Q: What does r2SCAN+rVV10 give for Ag$_2$CuSbSe$_4$ (No. 121)?
A: The volume is 25.3 Å³/atom.

Task: estimate the DFT (r2SCAN) result for HfTaAlC (No. 187).
Answer: volume 15.2 Å³/atom

Q: What does DFT (r2SCAN) give for Sr6BiAlB6O18 (R-3, No. 148)?
A: The volume is 12.3 Å³/atom.

Task: estimate the DFT (r2SCAN) result for CdAlBiTe (Pmn21).
Answer: volume 33.5 Å³/atom

Task: estimate the DFT (r2SCAN) result for Ag$_4$SnP$_{10}$ (No. 160).
Answer: volume 20.2 Å³/atom

Q: What does hybrid DFT (HSE06) give for cubic double perovskite Ba$_2$MgWO$_6$?
A: The volume is 13.3 Å³/atom.
When it is measured, the volume is 13.35 Å³/atom (diffraction).

Q: What does r2SCAN+rVV10 give for HfGe$_2$F$_8$ (No. 12)?
A: The volume is 15.0 Å³/atom.

Q: What does optB86b-vdW give for AgBiO$_2$ (No. 11)?
A: The volume is 17.9 Å³/atom.

Task: estimate the r2SCANh result for ReIn15Se16S8 (P1).
Answer: volume 33.8 Å³/atom

Q: What does DFT (r2SCAN) give for Rh$_3$Cu$_2$ (No. 166)?
A: The volume is 13.0 Å³/atom.

Q: What does r2SCAN+U give for ScV$_2$O$_6$ (No. 1)?
A: The volume is 11.9 Å³/atom.

Task: estimate the r2SCAN+rVV10 result for AgGe$_3$S$_8$F$_{48}$ (No. 12).
Answer: volume 14.0 Å³/atom

Q: What does DFT (r2SCAN) give for Ta$_3$SiC$_2$ (No. 194)?
A: The volume is 12.8 Å³/atom.

Q: What does DFT (r2SCAN) give for SrTi(BO$_3$)$_2$ (No. 148)?
A: The volume is 11.3 Å³/atom.

Q: What does r2SCAN+U give for Y$_2$W$_2$O$_7$ (No. 12)?
A: The volume is 12.4 Å³/atom.

Task: estimate the DFT-PBEsol result for BiSc$_3$Te$_2$ (No. 63).
Answer: volume 25.4 Å³/atom